First-principles data

## WMoRu5Cu (Amm2)
HISS+SOC results
calculated band gap: 0.00 eV

## LiInS2 (P-4m2)
AFQMC results
cohesive energy: 3.687 eV/atom

## TiRh5 (Cmmm)
DFT-PBEsol results
density of states within about 0.2 eV of the Fermi level: 1.071 states/eV per atom

## ordered AlP0.125As0.875 (R3m)
PET-OMat-S (machine-learned potential) results
lowest optical phonon at the zone centre (negative if imaginary): 37.04 cm⁻¹
mean lattice thermal conductivity at 300 K: 48.11 W/(m K)
lattice thermal conductivity across the c axis at 300 K: 53.90 W/(m K)
lattice thermal conductivity along the c axis at 300 K: 36.54 W/(m K)
mean lattice thermal conductivity at 300 K with a single isotope of each element: 48.11 W/(m K)

## ordered Hf2In0.5Al0.5 (P-6m2)
WC results
remark: doubtful: it includes the strain energy of another functional's geometry
formation energy: -0.19 eV per atom

## KCoO2 (P4/nmm), +2% (001) biaxial strain
DFT-PBEsol results
remark: not the ground state
net magnetic moment: 1.00 μB per atom

## LiCuF2 (R-3m)
hybrid DFT (HSE06) results
volume: 10.9 Å³ per atom

## ZrSnPtSe6 (Cm)
GW (G0W0@HSE06) results
calculated smallest direct gap: 1.727 eV

## NbPO5 (P4/nmm)
hybrid DFT (HSE06) results
calculated band gap: 4.98 eV

## BeCdSe2 (Pmn21)
DFT-PBEsol results
shear modulus (Hill average): 27.60 GPa
Young's modulus (Hill average): 71.97 GPa
Poisson's ratio (Hill average): 0.304
longitudinal speed of sound in a polycrystal: 4.285 km/s
transverse speed of sound in a polycrystal: 2.275 km/s

## Hf4C2SbTe (P-6m2)
DFT (r2SCAN) results
volume: 17.5 Å³ per atom

## Nb4V2C3 (P31m)
optB88-vdW results
density of states within about 0.2 eV of the Fermi level: 0.538 states/eV per atom

## BaCaOS (P63mc)
LC-ωPBE results
calculated smallest direct gap: 9.502 eV

## Ba2ZnIn3 (Cm)
PET-MAD-S 1.6 (machine-learned potential) results
volume: 30.5 Å³ per atom

## Zr2TaSiC4 (P3m1), +3% biaxial strain in the (11-20) plane, other dimensions held
v2-sregTM results
density of states within about 0.2 eV of the Fermi level: 0.428 states/eV per atom

## Ti2V2Ru (R-3m)
LDA (VWN) results
density of states within about 0.2 eV of the Fermi level: 1.226 states/eV per atom

## alpha-PbO2-type SnO2, (001)-plane biaxial strain: +2.4%, cell clamped out of plane
HSE12 results
calculated band gap: 3.14 eV
experimental value: SnO2 (Pbcn): band gap 3.74 eV (film, optical transmission)

## Ga3AlPAs3 (Pmm2), under uniaxial strain of +0.75% in the [010] direction
DFT-PBEsol results
volume: 22.1 Å³ per atom

## ordered Ga0.2Al0.8P (I-4), -0.8% (001) biaxial strain
GFN1-xTB (tight binding) results
volume: 21.4 Å³ per atom

## Nd2Ru2GeSi (P4mm), 4 GPa
HSEsol results
net magnetic moment: 1.17 μB per atom

## Mg2PbHg3Se3Te3 (Cm)
DFT-PBEsol results
mean electron effective mass: 0.07 electron masses

## GdBr2I (Cmcm)
DFT-PBEsol results
formation energy: -1.92 eV per atom

## Ti2VCu (P42/mmc)
DFT-PBEsol results
remark: without LO-TO splitting
highest zone-center phonon frequency: 345 cm⁻¹

## CaMg2AsP (P3m1), (1+1) SL
DFT-PBEsol results
formation energy: -0.95 eV per atom

## CaZrO3 (R-3c)
r2SCAN+D3(BJ) results
mean electron effective mass: 0.73 electron masses

## Sr2PbSnO6 (P2_1/c), 4 GPa
DFT-PBEsol results
volume: 13.6 Å³ per atom

## Ba3SrTaNbSe9 (P3m1)
DFT (r2SCAN) results
formation energy: -1.57 eV per atom

## CaRuIrAs2 (I-4m2)
DFT (LDA) results
formation energy: -0.58 eV per atom

## TaPd2 (Immm), -2.25% uniaxial strain along [001]
DFT-PBEsol results
remark: without LO-TO splitting
highest zone-center phonon frequency: 220 cm⁻¹

## GeTiO4 (Cmmm)
DFT (LDA) results
remark: doubtful: it includes the strain energy of another functional's geometry
formation energy: -2.70 eV per atom

## Rb2Ca2SbBi (P4mm)
hybrid DFT (HSE06) results
volume: 42.3 Å³ per atom

## tungstenite (WS2) (P6_3/mmc), under uniaxial strain of -1.5% in the [1-100] direction
rev-vdW-DF2 results
volume: 17.8 Å³ per atom
experimental value: unstrained WS2 (P63/mmc): volume 17.68 Å³/atom (diffraction)